crystal	symmetry	case	method	remark	result	experiment
Li5PSe4Cl2	Cm	(021) facet	r2SCAN+rVV10	-	surface energy σ 0.39 J/m^2	-
Zr2ZnIn3	I-4m2	-	r2SCAN+rVV10	-	shear modulus 59 GPa; modulus of elasticity 147 GPa	-
Sm2MgSe4	Fd-3m	-	r2SCAN	with a line 86% as strong at 231 cm⁻¹	ν (strongest IR line) 121 cm-1	-
hcp cobalt metal	-	-	r2SCAN	-	maximum magnetic moment on an individual atom 1.89 Bohr magnetons; magnetization 1.92 T; absolute spin polarisation at the Fermi level 68 %; ferromagnetic stabilization energy relative to the lowest competing magnetic order 140 meV per magnetic atom	ordered moment 1.71 μB (powder, for Co), saturation magnetisation 1.817 T (hcp)
SbTeI (antimony telluride iodide)	C2/m	-	HSE06	-	calculated band gap 1.20 eV	SbTeI (phase not stated): optical gap 1.25 eV (along c, light polarised E parallel to c)
LaSb3S6	P2_1/m	-	strained cells' stresses (r2SCAN+rVV10)	-	longitudinal modulus M passed to AMSET 57 GPa	-
MnCoB3	Cmcm	(131) facet	r2SCAN	-	surface energy σ 1.91 J/m^2	-
Ti3O3N2	Cmcm	-	r2SCAN+U with the gap of HSE06, with independent particles	-	imaginary part of the film's refractive index at 365 nm 0.33; n_film(365 nm) 3.35	-
LaYO2(O2)	Cm	-	DD-r2SCANH with spin-orbit coupling	-	DD-r²SCANH direct–fundamental gap difference Eg,dir − Eg 0.04 eV	-
Nd4Cu2O7	C2/m	-	r2SCAN+U+rVV10	-	cell volume per atom 14.7 Å3/atom	-
Cs3MnF7	P4/mbm	-	HSE06	-	calculated minimum direct band gap 4.28 eV; crystal density 4.31 g/cc; energy above the convex hull of competing phases 3 meV per atom	-
PbSi3O8	P3_221	-	HSE06	-	cell volume per atom 14.4 Å3/atom	-
YWN2	Pnma	-	r2SCAN	-	cell volume per atom 12.0 Å3/atom	-
CdP4 (cadmium tetraphosphide)	P2_1/c	-	r2SCAN+rVV10	-	shear modulus 33 GPa; modulus of elasticity 86 GPa	-
Th3Mn	Cmcm	(023) facet	r2SCAN	-	E_vac − EF 3.30 eV	-
AcRh6Sn4	P-6m2	(10-11) facet	r2SCAN	-	surface energy σ 1.46 J/m^2	-